First-principles data

| Crystal | Symmetry | Case | experimental value | Method | Remark | Result |
|---|---|---|---|---|---|---|
| TaCu$_{2}$In | P4/mmm, no. 123 | - | - | r2SCAN | - | volume 16 Å³ per atom |
| TiNb$_{4}$C$_{4}$ | I4/m, no. 87 | - | - | PBEsol | - | theoretical band gap 0.0 eV |
| NaAgTa2N4 | C2 | C2 order | - | PBEsol | doubtful: it relaxed to a cell whose proportions differ from the given one's by over 8% | formation energy -0.7 eV per atom |
| hexagonal germanium monoselenide | - | - | GeSe (orthorhombic layered, Pnma): smallest direct gap = 1.21 eV (300 K, photoreflectance) | HSE06 | - | theoretical smallest direct gap 0.324 eV |
| ordered Hg$_{0.5}$Mg$_{0.5}$S | R3m, no. 160 | - | - | r2SCAN | - | lowest optical phonon at the zone centre (negative if imaginary) 43.99 cm⁻¹ |
| SrSb2Co2O7 | C2 | - | - | r2SCAN | - | largest spin moment on one atom 2.850 μB |
| SrRuTeO6 | P312 | - | - | r2SCAN+SOC | - | largest spin moment on one atom 1.522 μB; largest orbital moment on one atom, in size 0.030 μB |
| FeSi2 | Fm-3m | +1.5% shear strain between [110] and [001] | - | PET-OMat-S (machine-learned potential) | - | energy relative to the unstrained cell 0.587 meV/atom; shear stress 0.930 GPa |
| Ti2WMoCo8 | P3m1 | at 6 GPa | - | AM05 | - | density of states within about 0.4 eV of the Fermi level 1.421 states/eV per atom; spin polarisation near the Fermi level -9.87 %; largest spin moment on one atom 0.686 μB |
| LaGaH$_{4}$F$_{2}$ | I4/mmm, no. 139 | lattice fixed to that of LuGaH$_{4}$F$_{2}$ | - | PBEsol | - | electron effective mass 0.80 electron masses |
| Ni$_{3}$Te$_{4}$ | C2/m, no. 12 | - | - | PBEsol | - | formation energy -0.3 eV per atom |
| Sc$_{2}$Ge$_{3}$S$_{3}$Te$_{3}$ | R3m, no. 160 | - | - | LDA | - | density of states within about 0.4 eV of the Fermi level 0.269 states/eV per atom |